Simulation summary

Calculations on the K₂Au₂GeSe₄(0 1 0) surface (Fddd) (7.0 Å thick) with DFT-PBE yield a γ_surf of 0.14 J/m².

Calculations on an atomically thin sheet of rhombohedral Sb₂Se₃ (R3̄m) (2 monolayers) with r²SCAN+rVV10 yield a theoretical lowest direct band-gap energy E_dir of 0.434 eV. In experiments on bulk Sb2Se3 (orthorhombic, Pnma), the smallest direct gap is 1.17 eV (298 K).

With DFT-PBE, we obtain for the HfMoN₂(112̄0) surface (P6̄m2) (5.9 Å thick) a γ_surf of 2.10 J/m².

Calculations on L12 CuNi₃ with DFT-PBE (remark: doubtful) yield a magnetic moment per atom of 0.37 μ_B/atom.

With PBE0, we obtain for ordered Hf₀.₅Zr₀.₅Cl₄ (P2) a theoretical VBM–CBM gap of 5.66 eV.

Calculations on Sc3AlGaN5 (Cmcm) with PET-OMAD-S (machine-learned potential) yield an enthalpy of formation of -1.47 eV/atom.

Calculations on iron incorporated on the titanium sublattice in Ba₂SnTiO₆ (Fm3̄m) (on 1 of 4 sublattice sites) with DFT-PBEsol yield a theoretical widest band gap in the vicinity of the Fermi level of 0.520 eV and a theoretical E_gap (HOMO-LUMO) of 0.000 eV.

Calculations on zirconium incorporated on the hafnium sublattice (site 1 of 3) in Hf₅NbC₂N₄ (P3̄m1) (x_Zr = 20%) with DFT-PBE yield a D(E) averaged from about 0.4 eV below to about 0.4 eV above EF of 0.304 states/eV per atom.

With DFT-r2SCAN, we obtain for B2 HfRu a theoretical VBM–CBM gap of 0.00 eV.

With DFT-PBEsol, we obtain for germanium incorporated on the aluminum sublattice (site 3 of 3) in ordered Sc₀.₅Al₀.₅N (Cm) (on 1 of 9 sublattice sites) a theoretical widest band gap in the vicinity of the Fermi level of 0.811 eV and a theoretical E_gap (HOMO-LUMO) of 0.000 eV.

With DFT-PBE, we obtain for In2Al5PAs6 (P1) a lattice constant a of 4.115 Å, a b of 7.119 Å and a lattice constant c of 12.38 Å.

With DFT-r2SCAN, we obtain for a neutral gallium monovacancy in GaSb (P3m1) (supercell size: 36 atoms) an average outward breathing displacement of the defect's nearest neighbours of -0.213 Å and a maximum host-atom displacement of 0.322 Å.

Calculations on the CoRhAl(112̄0) surface (P3m1) (4.0 Å thick) with DFT-PBEsol yield a magnetic moment per atom of 0.61 μ_B/atom.

Calculations on rhombohedral perovskite GaLaO₃ with DFT-PBE yield an ε(0) of 43.5. When GaLaO3 (Pnma) is measured, the static permittivity is 27 (by microwave measurement, on a polycrystal).

With rVV10, we obtain for a sheet of MoSSe (Pnma) (1 layer) a theoretical VBM–CBM gap of 1.50 eV. When MoSSe (Janus 1H monolayer, P3m1) is measured, the optical gap is 1.75 eV (monolayer, 77 K, photoluminescence).

Calculations on neutral silicon on the germanium site (site 1 of 3) in ordered WGe₀.₇₅Si₁.₂₅ (Cm) (36-atom supercell, referenced to the pure elements) with DFT-PBEsol yield an E_form of -0.66 eV.

Calculations on In₃GaScAlN₆ (Cm) with DFT-r2SCAN yield a mean atomic volume of 13.8 Å^3/atom.

With DFT-PBE, we obtain for a (100)-oriented film of SiO₂ (approximately 13 Å thick, with S on the outermost O sites) an EA of 3.70 eV.

With DFT-r2SCAN, we obtain for IrPtGe2 (Pmn21) a lattice constant a of 3.683 Å, a b of 5.551 Å, a lattice constant c of 6.234 Å, a crystallographic density Dx of 13.88 g/cm^3, a mean NN distance of 2.473 Å and a smallest interatomic separation of 2.459 Å.

With DFT (LDA), we obtain for gold incorporated on the platinum sublattice in CoPtSi₂ (Pmc2₁) (x_Au = 25%) a D(E) averaged from about 0.4 eV below to about 0.4 eV above EF of 0.266 states/eV per atom.

With DFT-PBEsol, we obtain for NaLiTaNbO₆ (R3) an ε(0) of 17.8.

With DFT-PBEsol, we obtain for the RhCo₄(1 1 0) surface (I4/m) (11.9 Å thick) a spin polarisation in the vicinity of the Fermi level of -51.51 % and a largest atomic spin magnetic moment of 1.967 Bohr magnetons.

Calculations on Ba₃CaTi₄O₁₂ (Im3̄m) with SevenNet-0 (machine-learned potential) (remark: doubtful: the cell and its end members may not have kept one structure) yield an energy of mixing ΔE_mix (reference states: BaTiO₃ and CaTiO₃, both in space group Pm3̄m) of 9.132 meV per atom.

With DFT-PBE, we obtain for the rhombohedral NiS(112̄0) surface (9.4 Å thick) a γ_surf of 0.69 J/m².